1. ZnHgCd2Te4 (space group Amm2): PBEsol0 calculated bandgap 1.67 eV
2. GaGeIO6 (space group P312): sX-LDA calculated bandgap 2.16 eV
3. HgZnSe2 (space group Pmc21): mBJ calculated bandgap 1.16 eV
4. RuTa3 (space group Immm): r²SCAN calculated bandgap 0.00 eV
5. Mn2V (space group C2/m): MS-B86bl (remark: doubtful) calculated bandgap 0.00 eV
6. In2GaZnAu4Eu2 (space group C222): HSE calculated bandgap 0.00 eV
7. Ge (space group P43212), +3% biaxial strain in the (001) plane, other dimensions held: N12-SX calculated bandgap 0.63 eV
8. Fe3Co2Pd (space group P2/m): SCAN+rVV10 calculated bandgap 0.00 eV
9. SnBi2CaO6 (space group R3), +1% uniaxial strain along [11-20]: SCAN+rVV10 calculated bandgap 3.20 eV
10. hexagonal diamond Si: HSE calculated bandgap 0.99 eV; vs expt.: band gap 1.2 eV (4-layer polytype, optical transmission)
11. SrBaFr2F6 (space group Fm-3m), -1% biaxial strain in the (111) plane: r²SCAN calculated bandgap 6.29 eV
12. Mg4STe3 (space group Cm): PBE0 calculated bandgap 3.44 eV
13. Hf2PSe2 (space group R-3m): HSE06+D3(BJ) calculated bandgap 0.00 eV
14. BiSbO4 (space group Cm): HSE calculated bandgap 3.56 eV
15. TiZrSe2Te2 (space group P3m1): HSE06+D3(BJ) calculated bandgap 0.00 eV
16. AlHfY (space group P4/nmm): r²SCAN calculated bandgap 0.00 eV
17. CuAgCdSnSTe3 (space group P1): r²SCAN (remark: doubtful: the gap is so narrow that the bands may be crossed or inverted) calculated bandgap 0.14 eV
18. CsRbNa2Ti2O6 (space group Amm2), +3.6% uniaxial strain along [100]: WC calculated bandgap 3.48 eV
19. Hf2CB (space group I41/amd): DFT-LDA calculated bandgap 0.00 eV
20. RhMnTiGe (space group F-43m), +1.6% biaxial strain in the (001) plane: r²SCAN calculated bandgap 0.26 eV
21. fluorite-type BaBr2 (space group Fm-3m): HSE calculated bandgap 5.73 eV
22. ZnIn2Te4 (space group I-4): HSE calculated bandgap 1.69 eV; vs expt.: band gap 1.4 eV (indirect, photoconductivity)
23. HgAg2Cl2Br2 (space group C2): GFN1-xTB (tight binding) (remark: doubtful: it relaxed to a cell whose proportions differ from the given one's by over 8%) calculated bandgap 3.03 eV
24. FeNb2 (space group I4/mcm): HSE calculated bandgap 0.00 eV
25. Si4GeC3 (space group P-43m): HSE03 calculated bandgap 0.00 eV
26. SrHgC2O6 (space group R-3): HSE calculated bandgap 3.73 eV
27. β-MoB, +3.6% biaxial strain in the (100) plane, other dimensions held: HSE calculated bandgap 0.00 eV; vs expt.: unstrained MoB (β, Cmcm): band gap 0 eV (metallic, no gap)
28. BN (space group F-43m): GLLB-SC calculated bandgap 6.63 eV; vs expt.: band gap 6.4 eV (cubic)
29. Pt2Nb5Ta3 (space group Amm2), +2.4% shear strain between [010] and [100]: HISS calculated bandgap 0.00 eV
30. La2SeSCl2 (space group Pmn21): HSE calculated bandgap 2.34 eV
31. Li2MgGeS4 (space group I-4): GGA-PBEsol calculated bandgap 2.83 eV
32. MgGeN2 (space group R-3m), -1% uniaxial strain along [11-20]: HSE06@PBE calculated bandgap 3.59 eV; vs expt.: MgGeN2 (Pna21): band gap 4.28 eV (film, optical transmittance)